First-principles data

When KAg2YCl6 in #148 is calculated with r2SCANh+SOC, the calculated bandgap is 4.58 eV.

We ran r2SCAN+rVV10 on Pt2NiCuAl2 in #160 (strained +4.5% in shear between [1-100] and [11-20]) and found that its calculated bandgap is 0.00 eV.

We ran HSE06 hybrid DFT on Mg4TeSe3 in P63mc and found that its calculated bandgap is 3.39 eV.

When cesium hexachloroniobate(V) in #148 (under 2 GPa pressure) is calculated with DD-PBE0+SOC, the calculated bandgap is 4.35 eV.

As measured, unstrained YN (Fm-3m) has a band gap of 1.5 eV. We ran HSE06 hybrid DFT on rock-salt yttrium nitride in #225 (uniaxial [001] strain of -3%) and found that its calculated bandgap is 0.88 eV.

In the lab, unstrained SrCl2 (Fm-3m) shows a band gap of 7.5 eV (Cl K and L2). We ran HSE03 on fluorite-type strontium chloride in #225 (biaxial ε_∥ = +1.2%, (111) plane) and found that its calculated bandgap is 6.31 eV.

When W2Mo2Ge3Si5 in #99 is calculated with HSE06 hybrid DFT, the calculated bandgap is 0.00 eV.

We ran vdW-DF2 on SrPdAuSi2 in #119 (uniaxial [110] strain of +2.4%) and found that its calculated bandgap is 0.00 eV.

We ran DD-RSH-CAM on Rb2AuI in #166 and found that its calculated bandgap is 4.38 eV.

We ran HSE06 hybrid DFT on KCdSb in #194 and found that its calculated bandgap is 0.73 eV.

We ran GGA-PBEsol on Ca2Au3Si in R-3m (on the lattice of Ca2Pd3Si) and found that its calculated bandgap is 0.00 eV.

When Ca2In2I5Cl in #38 is calculated with HSE06 hybrid DFT, the calculated bandgap is 3.62 eV.

Experimentally, Si0.5Ge0.5 (alloy, amorphous) has an optical gap of 1.45 eV (film, hydrogenated a-Si,Ge:H, about 50 at.% Ge, glow discharge, Tauc plot). When ordered Si0.5Ge0.5 in #156 is calculated with revTPSS, the calculated bandgap is 0.41 eV.

We ran GW (G0W0@HSE06) on SrCaAuSb in F-43m (+1.5% uniaxial strain along [100]) and found that its calculated bandgap is 0.67 eV.

When InAl2 in #12 is calculated with vdW-DF-cx, the calculated bandgap is 0.00 eV.

We ran HISS+SOC on LiCaRuGa3 in R3m (+0.75% biaxial strain in the (0001) plane) and found that its calculated bandgap is 0.00 eV.

We ran HSE06 hybrid DFT on In2AlGaSe6 in P1 (at 8 GPa) and found that its calculated bandgap is 2.01 eV.

When MgCdZnO3 in #156 (biaxial ε_∥ = -1%, (0001) plane) is calculated with r2SCAN meta-GGA, the calculated bandgap is 0.97 eV.

When unstrained CdSnO3 (Pnma) is measured, the band gap is 3.0 eV (powder). When cadmium metastannate in #11 (uniaxial [010] strain of -1.5%) is calculated with GGA-PBEsol, the calculated bandgap is 0.83 eV.

When Cs3Ga3Sb2AsH3 in #146 is calculated with HSE06 hybrid DFT, the calculated bandgap is 1.37 eV.

When Mg6GaSn in Amm2 is calculated with HISS, the calculated bandgap is 0.00 eV.

As measured, Al0.75Ga0.25N (alloy, wurtzite, P63mc) has a band gap of 5.25 eV (film, 300 K, deep-UV photoluminescence). When Al3GaN4 in Pm-3m is calculated with HSE06 hybrid DFT, the calculated bandgap is 3.35 eV.

We ran GGA-PBEsol on Al3Rh2 in #164 and found that its calculated bandgap is 0.00 eV.

When ScGaAlN3 in #44 (biaxial ε_∥ = -3%, (001) plane) is calculated with r2SCAN meta-GGA, the calculated bandgap is 1.79 eV.

We ran HSE06 hybrid DFT on cubic zirconium monophosphide and found that its calculated bandgap is 0.00 eV.

Measurements on Ga1.5Al0.5O3 (alloy, monoclinic beta, C2/m) find a band gap of 5.15 eV (film, XPS energy loss onset). We ran PBE0 on ordered Ga1.5Al0.5O3 in #148 and found that its calculated bandgap is 5.58 eV.

When Sr2Sc2O5 in #12 (using the Ba2Sc2O5 cell parameters) is calculated with HSE06 hybrid DFT, the calculated bandgap is 4.75 eV.

Experimentally, unstrained PtSn (B8_1, P63/mmc) has a band gap of 0 eV (a metal, no gap). We ran HISS on NiAs-type PtSn (biaxial ε_∥ = +1.5%, (0001) plane) and found that its calculated bandgap is 0.00 eV.

We ran r2SCAN+rVV10 on Ta4Ni5Ir3 in #12 and found that its calculated bandgap is 0.00 eV.

When trigonal silver dicyanamide in #152 (strained +2.25% in shear between [0001] and [11-20]) is calculated with r2SCAN meta-GGA, the calculated bandgap is 3.65 eV.

We ran HSE06 hybrid DFT on Ta2VC in #194 and found that its calculated bandgap is 0.00 eV.

We ran GGA-PBEsol on Li7TaO6 in #146 (uniaxial [0001] strain of +2.4%) and found that its calculated bandgap is 4.48 eV.